DFT results

Formula & Symmetry & Case & Method & Volume [Å³/atom] & observed \\
\hline
lead cadmium telluride Pb$_{2}$CdTe$_{3}$ & I4/mmm & - & DFT (PBEsol) & 31.4 & - \\
titanium chromium phosphide TiCrP & P$\bar{6}$2m & +2.4% biaxial strain in the (0001) plane & r2SCAN meta-GGA & 13.0 & unstrained TiCrP (P-62m): volume = 12.96 Å³/atom (diffraction) \\
tungsten niobium carbide W$_{2}$Nb$_{3}$C$_{5}$ & R$\bar{3}$m & - & DFT (PBEsol) & 10.7 & - \\
intermetallic MoPt$_{2}$ & Immm & - & MEAM (force field) & 14.9 & volume = 15.06 Å³/atom (diffraction) \\